Computed values

With r2SCAN+rVV10, we obtain for Sr6Bi3O (Cmc21) a volume of 39.1 Å³ per atom. With Eliashberg theory (on r2SCAN's linear response, with PBEsol's spin-orbit correction), we obtain for SnSb3 (R-3m) a r2SCAN electronic specific heat coefficient γ, including any spin-orbit correction of 4.19 mJ/(mol K²), an anisotropic Migdal–Eliashberg critical temperature Tc (r²SCAN, SOC-corrected where applicable) of 0.3 K, a total EPC strength of 0.42, an isotropic Migdal–Eliashberg critical temperature of 0.2 K, a r2SCAN London penetration depth λL in the clean limit, including any SOC correction of 65 nm and a coherence length ξ of the defect-free superconductor from r2SCAN, with any correction for spin-orbit interaction of 3122 nm. With r²SCAN, we obtain for In2AsP (I-42d) (temperature: 600, carriers: holes, doping: 19) a ratio of the maximum p-type power factor along the best axis to the worst-axis power factor at the same carrier concentration (AMSET, 600 K) of 1.0, a maximum p-type thermoelectric figure of merit at 600 K (assumed κL) of 0.94, a deformation potential E_def of the valence band of 1.7 eV and an optical dielectric constant (AMSET input) of 11.0. With r²SCAN, we obtain for TaNb4Se2S2 (C2/m) a ΔHf of -0.89 eV/atom. Calculations on the (150) facet of TaB (Cmcm) with r²SCAN yield an E_surf of 3.68 J m⁻². Calculations on Sc3MnNi8 (R3m) with r²SCAN yield a magnetization M of 0.45 μB/atom. With HSE, we obtain for Ca3TeO6 (P21/c) a calculated bandgap of 5.45 eV. Calculations on Ti2Si (I4/mcm) with r2SCAN, at 300 K with vibrations yield a vibrationally corrected r²SCAN volume at 300 K of 15.56 Å³ per atom. With r2SCAN+rVV10, we obtain for FeCo3Ge (Cmcm) a ΔHf of -0.14 eV/atom. Calculations on YHfN2 (R-3m) with r²SCAN yield a ΔHf of -1.98 eV/atom. Calculations on Bi4Sb3Te (Pm) with r2SCAN+rVV10 yield a magnetization M of 0.00 μB/atom. Calculations on Pb3CdSe4 (R-3m) with Boltzmann equation in r2SCAN+rVV10 yield a mean relative phonon linewidth at 300 K (BTE, r2SCAN) of 8.75 %. With r2SCAN+rVV10, we obtain for CaAl2P2 (P63/mmc) a volume of 21.2 Å³ per atom. Calculations on A15 Mo3Ge with r²SCAN yield a volume of 15.0 Å³ per atom. With Meep, on r2SCAN, we obtain for Zr4Zn2O (C2/m) a dense L/S contrast of the mask of 96.1 % and a best focus (BF) difference between two pitches on the photomask of 6.8 nm. Calculations on Sn4TeS3 (Pm) with r2SCAN+rVV10 yield a r2SCAN phonon thermal conductivity in the a direction at 300 K from Boltzmann transport theory of 0.96 W m-1 K-1, a phonon thermal conductivity along b at 300 K from r²SCAN Boltzmann transport calculations of 2.29 W m-1 K-1, a c-axis lattice thermal conductivity at 300 K from the Boltzmann transport equation with r2SCAN of 0.57 W m-1 K-1, a mean free path above which phonons carry half of the heat at 300 K (Boltzmann transport, r²SCAN) of 9.3 nm, a κL (avg., isotopically pure, 300 K, r2SCAN-BTE) of 1.29 W m-1 K-1 and a fractional four-phonon contribution to the inverse lifetime of heat-carrying phonons at 300 K from Boltzmann transport theory at the r2SCAN level of 12.0 %. Calculations on Na2CrF4 (P21/c) with r2SCAN+U (remark: the magnetic order is undecided) yield a magnetization M of 0.57 μB/atom. Calculations on β-Ni2P2O7 with r2SCAN+U (remark: without LO-TO splitting) yield a highest-frequency Γ mode without LO–TO splitting of 1166 cm-1. Calculations on Cd2SnSiAs4 (I-4) with Boltzmann equation in r2SCAN+rVV10 yield a highest-to-lowest directional ratio of lattice thermal conductivity κl at 300 K obtained by solving the BTE with r2SCAN force constants of 1.10, a r2SCAN BTE phonon thermal conductivity κph in the direction of poorest heat conduction at 300 K of 5.59 W m-1 K-1, a r2SCAN+vdW average phonon linewidth-to-frequency ratio at 300 K of 1.3 % and a directionally averaged lattice thermal conductivity κL at 300 K from the r2SCAN phonon BTE of 5.96 W m-1 K-1. With r²SCAN, we obtain for GdTe (Fm-3m) a mass per unit volume of 7.84 g/cc, an atomization energy per atom of 4.71 eV/atom and a density of states at the Fermi level of 0.649 per eV per atom. With r2SCAN, from the Fermi surface, we obtain for Ti4Zn3Al (Pmmm) an average Drude plasma frequency of 4.07 eV. Calculations on Li2HfN2 (P-3m1) with Boltzmann equation in r2SCAN yield a ratio of coherence conductivity κc to total lattice thermal conductivity κL at 300 K (BTE with the r2SCAN functional) of 2.40 %, a highest-to-lowest directional ratio of lattice thermal conductivity κl at 300 K obtained by solving the BTE with r2SCAN force constants of 2.39, a r2SCAN BTE phonon thermal conductivity κph in the direction of poorest heat conduction at 300 K of 6.80 W m-1 K-1, a mean relative phonon linewidth at 300 K (BTE, r2SCAN) of 1.91 % and a r²SCAN-calculated mean κph at 300 K of 13.1 W m-1 K-1. With r²SCAN, we obtain for Ba2PtZn (Amm2) a spin polarization of the current (negative for minority spin) of 0.00 %, a smallest principal plasma frequency of 2.49 eV, a ħω_p (largest principal component) of 3.48 eV, a resistivity × mean free path (ρλ) of 23.8 10⁻¹⁶ Ω m², a (ρλ)_min (best transport axis) of 20.6 10⁻¹⁶ Ω m² and a product of bulk resistivity and mean free path along the least favourable axis of 33.0 10⁻¹⁶ Ω m². Calculations on AlNbO4 (P2/c) with r²SCAN yield a mass per unit volume of 5.07 g/cc, a decomposition energy ΔEd (compound minus competing phases) of 15 meV atom⁻¹ and an atomization energy per atom of 6.64 eV/atom. Calculations on monoclinic Ga2S3 with r2SCAN's bands fitted to HSE06's (with spin-orbit coupling) yield an energy gap Eg of the band structure used, at the HSE06+SOC level of 2.96 eV. With the Hubbard-I limit (on PBEsol, with multiplets scaled to measurement), we obtain for Sm2PdAs2 (P63/mmc) a valency of the f-element ion within the Hubbard-I approximation of 3 and a Hubbard-I charge-transfer energy ΔCT (filled bands → f shell) of 1.7 eV. Calculations on HfV2O6 (C2/m) with r2SCAN+U (remark: without scattering by spins) yield a BTE-calculated LTC along the a axis at 300 K using r2SCAN+U of 5.25 W m-1 K-1, a lattice thermal conductivity along the b axis at 300 K (BTE, r2SCAN+U) of 8.86 W m-1 K-1, a phonon thermal conductivity in the c direction at 300 K from the BTE with r2SCAN+U force constants of 7.11 W m-1 K-1, a maximum directional κL at 300 K from the r2SCAN+U phonon Boltzmann transport equation of 8.86 W m-1 K-1 and an average lattice thermal conductivity of the isotopically pure crystal at 300 K (BTE, r2SCAN+U) of 6.99 W m-1 K-1. Calculations on BaLa2Te3 (P-3m1) with Eliashberg theory (on r2SCAN's linear response, with PBEsol's spin-orbit correction) yield a r2SCAN electronic specific heat coefficient γ, including any spin-orbit correction of 9.42 mJ/(mol K²), an anisotropic Migdal–Eliashberg critical temperature Tc (r²SCAN, SOC-corrected where applicable) of 0.0 K, a total EPC strength of 0.32, an isotropic Migdal–Eliashberg critical temperature of 0.0 K, a r2SCAN λ⟨ω²⟩ with spin-orbit correction where applied of 36 meV² and an Allen-Dynes logarithmic average frequency ωln (r2SCAN, any SOC correction included) of 9.4 meV. Calculations on Ga2SbP (P-4m2) (gap: HSE06, wavelength: 589, thickness: 500) with r2SCAN with independent particles and HSE06's gap, where absorption reaches 1 per μm yield an E(α = 1 μm⁻¹) of 1.10 eV. Calculations on Pd6SnSb (P4/mmm) with r²SCAN yield a mass per unit volume of 11.31 g/cc, a decomposition energy ΔEd (compound minus competing phases) of 31 meV atom⁻¹, an atomization energy per atom of 4.22 eV/atom and a density of states at the Fermi level of 0.42 per eV per atom. Calculations on Sc4As2O9 (P1) with r2SCANh yield a calculated bandgap of 3.83 eV. Calculations on the (0001) surface of Ca3Bi2 (P-3m1) with r2SCAN+rVV10 yield an E_surf of 0.54 J m⁻².